First-principles data

V2In (I4/mmm), under uniaxial strain of +3% in the [001] direction, other dimensions fixed by TM -> calculated VBM–CBM gap 0.00 eV
CdSn3O4 (Amm2) by rVV10 -> density of states within about 0.2 eV of the Fermi energy 0.044 states/eV per atom
WPt3 (P6_3/mmc) by AM05 -> ΔEf -0.24 eV per atom
Pd3Cu (P6_3/mmc) by r2SCAN+rVV10 -> V/N 14.0 Å^3/atom
Ga5PBi2Sb2 (R3m) by MACE-MPA-0 (machine-learned potential) -> V/N 29.1 Å^3/atom
TiSi2C3 (P3m1) by DFT (PBEsol) -> ΔEf -0.15 eV per atom
cubic antiperovskite Sr3SnO by BEEF-vdW -> ΔEf -1.55 eV per atom
AgZn2Ga (R3m) by DFT-LDA (remark: without LO-TO splitting) -> highest Γ-point phonon frequency 216 cm^-1
LiAlSnPbO6 (R3) by HSE12+SOC -> calculated VBM–CBM gap 3.09 eV
InP by PBEsol on HSE06 bands + SOC -> isotropic average of the electron mobility at T = 300 K 3931 cm²/Vs, hole mobility μh at 300 K (averaged over directions) 164.8 cm²/Vs [lab value: electron mobility 4500 cm²/(V s) (zincblende, 300 K), hole mobility 150 cm²/(V s) (low-field)]
CrAu2 (Fmmm) by DFT-LDA -> total magnetic moment per atom 0.00 μB per atom
La2AsS (P4/mmm) by HSE06 hybrid DFT (remark: without LO-TO splitting) -> highest Γ-point phonon frequency 224 cm^-1
Al3Ga2Sb2As3 (Cm), +1% biaxial strain in the (001) plane by HSE06 hybrid DFT -> unit-cell parameter a 13.91 angstrom, lattice parameter b 4.195 angstrom, lattice constant c 10.15 angstrom, D_calc 4.473 g/cm^3, average nearest-neighbor distance 2.508 angstrom, shortest bond length from Ga to its first coordination sphere 2.471 angstrom
Mg2Zn6S5Se3 (P3m1) by DFT (PBEsol) -> calculated VBM–CBM gap 1.60 eV
HfZrGe2O8 (I-4m2), under biaxial strain of +1.5% in the (100) plane by HSE06 hybrid DFT -> calculated direct band gap 6.063 eV
Zn2SnGeP4 (I-4) by DFT (PBEsol) (remark: doubtful) -> static dielectric constant ε0 14.3
Cs2TeI4 (I4/mmm) by HISS -> incompressibility 7 GPa
HfAu2 (P6/mmm) by r2SCAN meta-GGA (remark: without LO-TO splitting) -> highest Γ-point phonon frequency 165 cm^-1
LiTi2As3 (P-4m2) by OFR2 -> ΔEf -0.69 eV per atom
BaBiBO4 (C2/m) by DFT (PBEsol) -> Debye temperature from elastic constants 269.8 K
ordered ZnS0.25Se0.75 (P-43m) by r2SCAN meta-GGA -> calculated direct band gap 2.017 eV
L12 NbRh3, under biaxial strain of -1% in the (111) plane by DFT (PBEsol) (remark: without LO-TO splitting) -> highest Γ-point phonon frequency 239 cm^-1
Mg2CdZnTe4 (P-4m2) by DFT (PBEsol) -> incompressibility 40 GPa
Ta2ZrN3 (P-62c) by DFT (PBEsol) -> density of states within about 0.4 eV of the Fermi energy 0.252 states/eV per atom, isotropic shear modulus μ (Hill approximation) 169.8 GPa, Young's modulus (Voigt–Reuss–Hill average) 425.4 GPa, c11 498.0 GPa, c12 205.6 GPa, c13 139.9 GPa
Sc3NiIn2 (P4/mmm) by r2SCAN meta-GGA -> ρ0λ averaged over transport directions 14.87 10⁻¹⁶ Ω m², bulk resistivity × MFP, basal plane 13.85 10⁻¹⁶ Ω m², c-axis resistivity–mean free path product 17.45 10⁻¹⁶ Ω m²
LuMoO4Br (P-1) by HSE06 hybrid DFT -> calculated VBM–CBM gap 3.14 eV
SiSe2 (Ibam), external pressure of 4 GPa by DFT-LDA -> lowest zone-centre optic mode frequency (negative when imaginary) 80.96 cm^-1
CsKSb2SSe3 (P1), under biaxial strain of -1.5% in the (001) plane by r2SCAN meta-GGA -> V/N 36.1 Å^3/atom
MgCdSi2SbAs3 (P1) by DFT (PBEsol) -> me* 0.11 m_0
RuPt4 (I4/m) by r2SCAN meta-GGA -> density of states within about 0.2 eV of the Fermi energy 1.286 states/eV per atom
GeO2 (C2/m) by r2SCAN meta-GGA -> static dielectric constant ε0 10.9 [lab value: GeO2 (P42/mnm): static permittivity 14.5 (single crystal, in the basal plane, infrared reflectance)]
HfIrCu (Cmcm), under biaxial strain of -0.8% in the (010) plane by PET-OMat-S (machine-learned potential) -> V/N 16.2 Å^3/atom